DFT results

Crystal	Space group	Case	Theory	Volume [Å³/atom]	measured
CoCu	R-3m	-	MEAM (force field)	12	-
spinel MnO2	-	(001) in-plane biaxial strain of -2.25%	CHGNet 0.3.0+D3(BJ) (machine-learned potential)	11	unstrained MnO2 (P42/mnm): volume 9.24 Å³/atom (diffraction)
In4P3As	Cm	-	GFN1-xTB (tight binding)	27	-
Al2PSb	P-4m2	uniaxially strained by +1.2% along [100]	PBE	25	-
Sn5S2Te3	I4/mmm	-	PBEsol	28	-
Mg2SSe	P3m1	-	SevenNet-0 (machine-learned potential)	25	-
Pb3Se2Te	Immm	-	WC	31	-
SrCaRu2O6	Amm2	+0.8% uniaxial strain along [001]	PBEsol	11	-
PbV3Ge4	Amm2	-	PBE	18	-
In2AsSb	P3m1	-	PET-OMAD-S (machine-learned potential)	31	-
NiSbS4	P2/m	-	PBEsol	19	-
PdNi3	Fm-3m	at 3 GPa	PET-OMat-S (machine-learned potential)	12	-
AlNbO4	Cmmm	uniaxially strained by +1% along [001]	LDA	10	-
TiMo	Imma	-	PBE	16	-
In	Pm-3m	-	revPBE	31	In (I4/mmm): volume 26.02 Å³/atom (diffraction)
NiCoIn	P6_3/mmc	-	PBE	14	-
La4Y2O9	C2/m	-	PBEsol	15	-
BiSb3Se6	R3m	(0001) in-plane biaxial strain of -1.5%	LDA	26	-
CrTaS4	P-6m2	(0001) in-plane biaxial strain of +3%	rev-vdW-DF2	19	-
WReO6	P4/mmm	-	revPBE	14	-
Te2GeO6	P2_1/c	-	PBEsol	15	volume 14.81 Å³/atom (293 K, diffraction)
Fe2CoPtNi4	Pmm2	uniaxially strained by +3% along [010]	MACE-MPA-0 (machine-learned potential)	12	-
delta-HfN	-	-	LAK	12	volume 11.53 Å³/atom (diffraction)
Sr2InTaO6	C2/m	-	PBEsol	13	volume 13.61 Å³/atom (diffraction)